Co2Sn3Pb (Fmm2), at 8 GPa
functional: PET-OMat-S (machine-learned potential)
remark: without LO-TO splitting
highest optical phonon frequency at Γ: 238 cm⁻¹

Sc-Co-Zn compound ScCo4Zn (F-43m, no. 216), +1.5% [111] uniaxial strain
functional: DFT (PBEsol)
average DOS within approximately ±0.2 eV of the Fermi level: 1.272 states/eV per atom
spin polarisation in the vicinity of the Fermi level: -64.33 %
maximum local spin moment: 1.261 Bohr magnetons
elastic strain energy: 1.410 meV per atom
stress along the uniaxial loading direction (positive for tension): 2.690 GPa

Zn-Li compound ZnLi3 (Pm-3m, no. 221)
functional: HSE06 hybrid DFT
remark: without LO-TO splitting
highest optical phonon frequency at Γ: 394 cm⁻¹

cesium scandium manganese chloride CsScMnCl6 (P312, no. 149)
functional: r2SCAN+rVV10
maximum local spin moment: 4.557 Bohr magnetons

Ca2GaSbO6 (C2/m, no. 12)
functional: HSE06 hybrid DFT
average nearest-neighbor distance at the 6-coordinate Ga site: 1.984 angstrom

vanadium aluminium carbide (R-3m, no. 166)
functional: RPA@r2SCAN
formation enthalpy: -0.5 eV per atom
observed: V2AlC (P63/mmc): formation enthalpy = -188.3 kJ/mol (298 K, from measured equilibrium temperature)

niobium(IV) selenide (P42/mnm, no. 136), at a pressure of 2.5 GPa
functional: rev-vdW-DF2
average DOS within approximately ±0.2 eV of the Fermi level: 0.610 states/eV per atom

indium aluminum nitride InAl3N4 (P3m1, no. 156)
functional: HSE06 hybrid DFT
theoretical VBM–CBM gap: 2.6 eV

CaHfCu4Al2 (P-6m2)
functional: rVV10
formation enthalpy: -0.3 eV per atom

Sn3Ge2Si3 (P3m1, no. 156), at a pressure of 1 GPa
functional: DFT (PBEsol)
lowest optical phonon frequency at Γ (imaginary shown as negative): 31.12 cm⁻¹

NiZnAl (P42/mmc)
functional: SCAN
atomic volume: 14 Å^3/atom

beryllium silver titanium selenide BeAg2TiSe4 (I-42m, no. 121)
functional: MGGAC
reciprocal of the direction-averaged inverse hole effective mass: 1.987 mₑ